First-principles data

GGA-PBE gives LiBaPrTeO6 (F-43m) a lattice constant a of 8.034 Å, a density of 6.517 g/cm³ and a mean distance to the nearest neighbour of 2.133 Å.
PET-OMat-S (machine-learned potential) predicts that Pb3Si7 (I-4m2) has an elastic constant C11 of 85.47 GPa, an elastic constant C12 of 30.69 GPa, an elastic constant C13 of 46.18 GPa, an elastic constant C33 of 86.46 GPa and an elastic constant C44 of -23.86 GPa.
SCAN predicts that defect chalcopyrite ZnGa2Se4 (I-4) has a hole mass (harmonic mean over directions) of 0.307 m_e.
GFN1-xTB (tight binding) predicts that trigonal Al6As5P (P3m1) has a volume of 21.6 Å³ per atom.
DFT-LDA gives α-B (R-3m) (biaxially strained by -1.6% in the (10-10) plane) a mean electron effective mass of 2.27 electron masses. Experiment gives unstrained B (β-rhombohedral, R-3m) an electron mass of 4.5 m_e.
PBEsol+U gives cubic CGeO4 (F-43m) (remark: doubtful) a hole mass (harmonic mean over directions) of 1.769 m_e.
GGA-PBEsol gives hexagonal La2O2S (biaxially strained by +1.2% in the (10-10) plane) a hole mass (harmonic mean over directions) of 1.409 m_e, an energy relative to the unstrained cell of 2.780 meV/atom and a mean in-plane stress, positive in tension of 2.015 GPa.
rVV10 gives monoclinic HfMg4O8Ti (C2/m) (remark: doubtful) a hole mass (harmonic mean over directions) of 1.815 m_e.
HSE06@PBE predicts that an ultrathin sheet of ordered Cd0.5Hg0.5Br2 (uniaxially strained in-plane by +3.2%, normal to a shortest lattice vector, remaining dimensions unchanged) has a calculated smallest direct gap of 3.173 eV.
GGA-PBEsol predicts that tetragonal AlLa2NiO6 (P4/mmm) (same cell size and shape as La2TiNiO6) (remark: doubtful) has a net magnetic moment of 0.02 μB per atom.
r2SCAN meta-GGA gives an ultrathin sheet of GaInSeTe (remark: doubtful) an electron affinity of 3.42 eV.
GGA-PBE gives trigonal SSe3Te2Zn6 (P3m1) (at 4.5 gigapascals) a mean electron effective mass of 0.11 electron masses.
HSE06@PBE predicts that trigonal CdSSeZn (P3m1) (biaxially strained by -1.2% in the (0001) plane) has a calculated smallest direct gap of 2.010 eV. Measurements on Cd0.5Zn0.5S0.5Se0.5 (wurtzite, P63mc) find a band gap of 2.43 eV (film, 300 K, optical transmission).
GGA-PBE gives tetragonal ordered Sc0.6In0.4N (I4/mmm) an elastic constant C13 of 118.6 GPa, an elastic constant C33 of 287.3 GPa, an elastic constant C44 of 131.0 GPa, a Poisson's ratio (Hill average) of 0.233, a longitudinal speed of sound in a polycrystal of 7.537 km/s and a transverse speed of sound in a polycrystal of 4.448 km/s.
GGA-PBE gives tetragonal Ag2Se4SiZn (I-4) (uniaxial strain ε = +1% along [100]) a volume of 24.9 Å³ per atom.
DFT-LDA gives hexagonal MoReS2Te2 (P-6m2) (at 1.5 gigapascals) a density of states within about 0.2 eV of the Fermi level of 0.385 states/eV per atom.
DFT-LDA gives monoclinic As3GaIn3N (Pm) a volume of 22.7 Å³ per atom.
GGA-PBEsol gives HgZnTe2 (P63mc) a volume of 31.2 Å³ per atom.
GGA-PBE predicts that rhombohedral ordered Mg0.5Zn0.5O (R-3m) (biaxially strained by +1.5% in the (0001) plane) has a strain normal to the (0001) plane of -0.854 %.
DFT-LDA gives PbCdS2 (P4/mmm) (on the lattice of SnCdS2) a density of states within about 0.2 eV of the Fermi level of 0.156 states/eV per atom and a mean Fermi velocity of 7.073 10⁵ m/s.
GGA-PBE gives orthorhombic NbRu3Si3Zr2 (Amm2) (-3% [010] uniaxial strain, lateral dimensions fixed) a density of states within about 0.2 eV of the Fermi level of 0.576 states/eV per atom.
MACE-MPA-0 (machine-learned potential) predicts that orthorhombic AsKO2 (Pbcm) (biaxially strained by -2% in the (100) plane) has an energy relative to the unstrained cell of 4.168 meV/atom and a mean in-plane stress, positive in tension of -1.773 GPa.
revPBE predicts that trigonal Te (remark: doubtful: the differences between the cells may be largely numerical noise or rounding) has a lowest optical phonon at the zone centre (negative if imaginary) of 82.08 cm⁻¹.
LDA+U predicts that orthorhombic HgInO4Sn (Pmc21) has a density of states within about 0.4 eV of the Fermi level of 0.136 states/eV per atom.
LAK predicts that monoclinic N7Sc4Y3 (C2/m) (C2/m-type order, 48% pairs of dissimilar atoms) has a calculated band gap of 0.66 eV.
GGA-PBEsol predicts that rhombohedral AlGaO6Sc2 (R3) has a volume of 10.2 Å³ per atom.
PBE+D3(BJ) gives monoclinic PtSe4Zr (P2/c) ((100) in-plane biaxial strain of +1%, no out-of-plane cell relaxation) a mean distance to the nearest neighbour of 2.570 Å, a shortest distance from Pt to its first shell of neighbours of 2.527 Å and a longest distance from Pt to its first shell of neighbours of 2.617 Å.
GGA-PBEsol predicts that Fe2Co (Fmmm) (-0.75% biaxial strain in the (010) plane) has a density of states within about 0.2 eV of the Fermi level of 0.811 states/eV per atom, a mean Fermi velocity of 3.501 10⁵ m/s, a spin polarisation near the Fermi level of -27.51 %, a largest spin moment on one atom of 2.422 μB, an energy relative to the unstrained cell of 1.839 meV/atom and a mean in-plane stress, positive in tension of -3.331 GPa.
GGA-PBEsol predicts that D019 Ti3Ga (P63/mmc) (+1.5% biaxial strain in the (0001) plane, other dimensions held) (remark: without LO-TO splitting) has a highest zone-center phonon frequency of 273 cm⁻¹.
GW (G0W0 from PBE) predicts that tetragonal O4Pb3Sn (I4mm) (biaxially strained by +1.2% in the (001) plane) has a calculated band gap of 1.43 eV.
GGA-PBEsol predicts that orthorhombic AlFeNiRh (Pmmm) has a calculated band gap of 0.00 eV.
PET-OMAD-S (machine-learned potential) gives monoclinic Ge2NbSi4W2 (C2/m) a volume of 14.2 Å³ per atom.